First-principles data

| Compound | Symmetry | System | observed | Functional | Result |
|---|---|---|---|---|---|
| LiTiP2O7 (lithium titanium pyrophosphate) | P21 | (001)-oriented surface | - | r2SCAN+U | adsorption energy of H2O on a metal or metalloid ion -1.00 eV; adsorption energy of NH3 on a metal or metalloid ion -0.96 eV; adsorption energy of H2O on a metal or metalloid ion less that of NH3 -0.05 eV |
| KTaWO6 | Cc | - | - | DFT-HSE06 | magnetic moment 0.0 μB per atom |
| ScThN2 | R-3m | - | - | DFT-r2SCAN | formation energy -1.8 eV per atom |
| NaInTe2 | R-3m | - | - | r2SCAN+rVV10 | density 5.49 g/cm³; energy above competing phases 33 meV/atom; cohesive energy 2.89 eV/atom |
| Na8Mg2In4SnGeTeSe4S11 | P1 | - | - | DFT-r2SCAN | volume 26 Å³ per atom |
| Cd2TiS4 | I-42m | (101)-oriented surface | - | r2SCAN+rVV10 | semilocal ionisation energy 6.83 eV; semilocal electron affinity 5.05 eV |
| LaMgBePN4 | P31 | - | - | DFT-r2SCAN | shear modulus 101 GPa; Young's modulus 252 GPa |
| Ba2PdH4 | Pnma | - | - | r2SCAN+rVV10 | volume 18 Å³ per atom |
| Li2Ni2Mo3O12 | Pnma | - | - | r2SCAN+U | shear modulus 36 GPa; Young's modulus 92 GPa |
| Ta14HgTe2Se2 | P-4m2 | - | - | DFT-r2SCAN | formation energy -0.2 eV per atom |
| Sc2InN | P63/mmc | He in an interstitial position | - | DFT-r2SCAN | binding energy of one added He atom -2.05 eV; volume that one added He atom takes up 5.2 Å³; change of the cell's net moment with one He atom added 0.00 μB |
| wurtzite CuCl | P63mc | - | volume = 21.25 Å³/atom (diffraction) | r2SCAN+rVV10 | volume 19 Å³ per atom |
| SrNb2Se4 | P21/m | (001)-oriented surface | - | r2SCAN+rVV10 | work function 4.2 eV |
| Bi3Sb2I2F13 | Cc | - | - | r2SCAN+D4 | magnetic moment 0.0 μB per atom |
| TiTa3N4 | P-6m2 | (10-10)-oriented surface | - | DFT-r2SCAN | surface energy 2.5 J/m² |
| Be3Al4O9 | P-1 | - | - | DFT-r2SCAN | density 3.54 g/cm³; energy above competing phases 149 meV/atom; cohesive energy 6.26 eV/atom |